DFT results

AgAuTe4 [P2/c] | r²SCAN | enthalpy of formation -0.09 eV atom⁻¹
beta-silver(I) iodide [P63mc] | r2SCAN+D4 | enthalpy of formation -0.28 eV atom⁻¹; vs expt.: formation enthalpy -14.9 kcal/mol, or -0.323 eV/atom (hexagonal)
uranium mononitride [Fm-3m] | PBE+D3 | enthalpy of formation -1.31 eV atom⁻¹; vs expt.: formation enthalpy -294.6 kJ/mol (298 K)
B1 dysprosium arsenide | optB88-vdW | enthalpy of formation -1.62 eV atom⁻¹; vs expt.: formation enthalpy -78.1 kcal/mol (NaCl structure)
D019 YAl3 [P63/mmc] | r2SCAN+rVV10 | enthalpy of formation -0.47 eV atom⁻¹; vs expt.: formation enthalpy -186 kJ/mol (give or take 0.019, at 298 K, by high-temperature Calvet calorimetry)
AlB2-type holmium diboride | BEEF-vdW, with its ensemble's spread | enthalpy of formation -0.61 eV atom⁻¹
Rb2AgVS4 [Fddd] | rVV10 | enthalpy of formation -1.01 eV atom⁻¹
RbPSe6 [Pca21] | HSE06+D3 | enthalpy of formation -0.41 eV atom⁻¹
zinc phosphorus trisulfide [C2/m] | r2SCAN+rVV10 | enthalpy of formation -0.53 eV atom⁻¹
L21 Ni2HfGa | r²SCAN | enthalpy of formation -0.57 eV atom⁻¹
ytterbium titanate [Fd-3m] | revTPSS | enthalpy of formation -3.15 eV atom⁻¹
CuFeSe2 [P-42m] | PBEsol | enthalpy of formation -0.25 eV atom⁻¹
Ag6Mo10O33 [P-1] | r2SCAN+D4 | enthalpy of formation -1.77 eV atom⁻¹
potassium nonahydridorhenate(VII) [P-62m] | B3LYP | enthalpy of formation -0.32 eV atom⁻¹
corundum-type Mg4Ta2O9 [P-3c1] | HSE06 | enthalpy of formation -2.93 eV atom⁻¹
KInSe2 [C2/c] | revPBE | enthalpy of formation -0.90 eV atom⁻¹
C14 HfAl2 [P63/mmc] | r2SCAN+rVV10, corrected for spin-orbit coupling | enthalpy of formation -0.51 eV atom⁻¹
Cs2AgVS4 [Fddd] | rVV10 | enthalpy of formation -1.05 eV atom⁻¹
Ca3Fe2Si3O12 [Ia-3d] | revPBE | enthalpy of formation -2.39 eV atom⁻¹; vs expt.: formation enthalpy -1376.8 kcal/mol (andradite)
dicalcium ferrite [Pnma] | PET-OMATPES (a learned potential that was trained on r2SCAN), at its own relaxed structure and not DFT's | enthalpy of formation -2.35 eV atom⁻¹; vs expt.: formation enthalpy -2140 kJ/mol, or -2.46 eV/atom (298 K, thermochemical tables)
C11b Hf2Cu | r2SCAN-L | enthalpy of formation -0.14 eV atom⁻¹
caesium lithium sulphate [Pnma] | BLYP | enthalpy of formation -1.87 eV atom⁻¹
Sr-åkermanite (strontium magnesium disilicate) | BEEF-vdW | enthalpy of formation -3.05 eV atom⁻¹; vs expt.: formation enthalpy -921.74 kcal/mol (298 K)
palladium ditelluride [P-3m1] | PBE0 | enthalpy of formation -0.37 eV atom⁻¹; vs expt.: formation enthalpy -75.75 kJ/mol (298.15 K, solution calorimetry)
chalcopyrite AgInS2 [I-42d] | revPBE | enthalpy of formation -0.42 eV atom⁻¹
CeCo3B2 [P6/mmm] | BLYP | enthalpy of formation -0.41 eV atom⁻¹
Ba6Al4(B6O13)(B6O14)(BO3)2 [P-1] | PBE+D3 | enthalpy of formation -2.78 eV atom⁻¹
KY(TeO3)2 [Pnma] | r2SCAN+D3 | enthalpy of formation -2.07 eV atom⁻¹
cubic Laves phase ytterbium dialuminide | BEEF-vdW | enthalpy of formation -0.40 eV atom⁻¹
tetrapotassium hexaniobate [Pna21] | r2SCAN+D4 | enthalpy of formation -2.84 eV atom⁻¹
YAuGe [P63mc] | RPBE | enthalpy of formation -0.82 eV atom⁻¹
titanium silicocarbide MAX phase | revPBE | enthalpy of formation -0.81 eV atom⁻¹